According to HSE06, monoclinic KSeO2Br in No. 11 has an atomic volume of 27 Å3/atom. At the r²SCAN level, tetragonal Fe4Ni5 in No. 139 shows an atomic volume of 11 Å3/atom. At the MACE-MPA-0 (machine-learned potential) level, orthorhombic PbCd2Se3 in No. 44 shows an atomic volume of 34 Å3/atom. At the PBEsol level, Al8PAs5Sb2 in R3m shows an atomic volume of 24 Å3/atom. When Bi2S3 (Pnma) is measured, the volume is 24.91 Å³/atom (diffraction). At the SCAN+rVV10 level, rhombohedral Bi2S3 in No. 167 shows an atomic volume of 27 Å3/atom. At the LDA level, rhombohedral La2Ge2Te in No. 166 shows an atomic volume of 26 Å3/atom. In the lab, CaAu2 (Imma) shows a volume of 21.88 Å³/atom (diffraction). At the r²SCAN level, orthorhombic CaAu2 in No. 74 shows an atomic volume of 22 Å3/atom. At the LDA level, PtIrGe2 in Pmc21 shows an atomic volume of 15 Å3/atom. At the PBEsol level, trigonal BeZnSe2 in No. 156 (uniaxial [0001] strain of -1.5%) shows an atomic volume of 19 Å3/atom. At the LDA level, rhombohedral Al2GaAs3 in No. 146 shows an atomic volume of 22 Å3/atom. According to MACE-MPA-0 (machine-learned potential), rhombohedral RbO3Br in No. 160 (remark: doubtful: it relaxed to a cell whose proportions differ from the given one's by over 8%) has an atomic volume of 20 Å3/atom. According to r²SCAN+D3(BJ)-ATM+SOC, ZrMoSi in P-62m has an atomic volume of 17 Å3/atom. According to r²SCAN, CaPdZn in Imma has an atomic volume of 19 Å3/atom. As measured, CoAsS (Pca21) has a volume of 14.49 Å³/atom (diffraction). According to r²SCAN, CoAsS in Pmn21 has an atomic volume of 15 Å3/atom. At the r²SCAN+rVV10 level, monoclinic Bi2STeSe in No. 10 shows an atomic volume of 30 Å3/atom. According to LDA, trigonal GaSiCN in No. 156 has an atomic volume of 11 Å3/atom. Experiment gives unstrained BaCrF6 (R-3m) a volume of 13.83 Å³/atom (diffraction). According to r²SCAN+rVV10, rhombohedral BaCrF6 in No. 166 ((0001)-plane biaxial strain: +1%) has an atomic volume of 14 Å3/atom. According to r²SCAN, rhombohedral NaLaBi2O6 in No. 146 has an atomic volume of 15 Å3/atom. At the MACE-MPA-0 (machine-learned potential) level, tetragonal Zr5Ru3 in No. 123 shows an atomic volume of 19 Å3/atom. According to HSE06+D3(BJ), monoclinic HfTiTe4 in No. 10 (under 6 GPa pressure) has an atomic volume of 24 Å3/atom. At the PET-OMAD-S (machine-learned potential) level, Cu3In2RhO6 in C2/m shows an atomic volume of 13 Å3/atom. In the lab, unstrained MgSiO3 (R-3) shows a volume of 8.75 Å³/atom (diffraction). According to rigid-ion Morse (force field), akimotoite (MgSiO3) in No. 148 (uniaxial [1-100] strain of +0.75%) has an atomic volume of 9 Å3/atom. According to optB88-vdW, rhombohedral MgSe in No. 160 has an atomic volume of 27 Å3/atom. At the r²SCAN level, V3Cr in P4/mmm shows an atomic volume of 13 Å3/atom.